Calculated properties

formula	symmetry	system	functional	remark	theoretical Eg (direct) [eV]	experiment
zinc-blende Si0.5Ge0.5	F-43m, No. 216	-	GW (G₀W₀@PBE)	-	2.579	-
Mo4SSe3Te4	Pm, No. 6	-	HSE06@PBE	-	1.404	-
alpha-Li3Sb	-	-	HSE06@PBE	-	2.475	Li3Sb (Fm-3m): smallest direct gap 3.1 eV (film, optical)
wurtzite CuCl	P6_3mc, No. 186	-	PBE0	-	2.446	CuCl (zincblende, F-43m): band gap 3.4 eV
AlLuGeO5	Amm2, No. 38	under 6 GPa pressure	PBEsol	-	2.857	-
SnPbCs4Se6	Cm, No. 8	+2% isotropic strain within the (001) plane	HSE06@PBE	-	1.929	-
AlGaIn2O6	R3, No. 146	-1.5% strain applied along the [11-20] axis	HSE06@PBE	-	3.807	-
CdPb5Te6	C2/m, No. 12	+1% strain applied along the [100] axis	LDA	doubtful: the gap is so narrow that the bands may be crossed or inverted	0.913	-
KNbO3	Amm2	started as Amm2	GW (G₀W₀@PBE)	-	4.357	-
TiS2	-	free-standing 2D crystal, with the lattice vectors of TiSe2	HSE03	-	1.114	-
HfO2	P4_2/mnm, No. 136	with the lattice vectors of VO2	HSE06	-	5.664	unstrained HfO2 (phase not stated): smallest direct gap 5.9 eV
Zr2HfPb3S9	Cmmm, No. 65	-	PBE	-	0.941	-
sphalerite-type CdSe	-	(111) plane strained biaxially by +1.5%, remaining dimensions unchanged	GW (G₀W₀@PBE)	-	1.139	unstrained CdSe (sphalerite, F-43m): band gap 1.7 eV (300 K, direct)
AlB3N4	Imm2, No. 44	under 3 GPa pressure	HSE03	-	3.957	-
K2Ge2Br3I3	Cm, No. 8	-	optB88-vdW	-	0.727	-
Cs2Pb2Cl5Br	Cmmm	+3% shear strain between [010] and [100]	PBE0@PBE	-	3.228	-
Y2SiWO8	I-4	+1.5% uniaxial strain along [001]	HSE06@PBE	-	4.865	-
Sc2InGaS6	R3	-	LDA	-	0.899	-
H2ZnSO5	P-1, No. 2	-	PBEsol	-	4.430	-
ordered Sc0.5Ga0.5N	P3m1, No. 156	-	LDA	-	2.314	-
Al2YScO6	P4/mmm, No. 123	under 20 GPa pressure	PBE	-	2.628	-
TiLa2BaO6	R32, No. 155	under 2 GPa pressure	LDA	-	2.109	-
thortveitite-type Cd2As2O7	C2/m, No. 12	-	HSE06@PBE	-	3.877	-
BaCaHfZrO6	I-4	-	LDA	-	3.838	-
PbSiBr6	C2, No. 5	with the lattice vectors of PbSiCl6	B3PW91	-	3.286	-
Mg3CTe	Pm-3m, No. 221	-2.4% isotropic strain within the (001) plane	GW (G₀W₀@PBE)	-	0.914	-
ordered Hf0.75Zr0.25O2	Amm2, No. 38	+1.6% isotropic strain within the (100) plane	PBE0@PBE	-	7.180	-
InB2N3	Cmc21	-1.5% biaxial strain in the (100) plane	r2SCAN	-	1.757	-
Ca3SiSe	Imma, No. 74	-1% isotropic strain within the (001) plane	HSE06@PBE	-	0.971	-
As2S3	C2/m, No. 12	with the lattice vectors of As2Se3	GW (G₀W₀@PBE)	-	1.322	unstrained As2S3 (phase not stated): smallest direct gap 2.8 eV (single crystal, absorption)
ZrSrO3	Amm2, No. 38	under 1.5 GPa pressure	PBE	-	3.731	-
Y2GeSnO7	Cm, No. 8	-1.5% isotropic strain within the (010) plane	PBE	-	3.448	-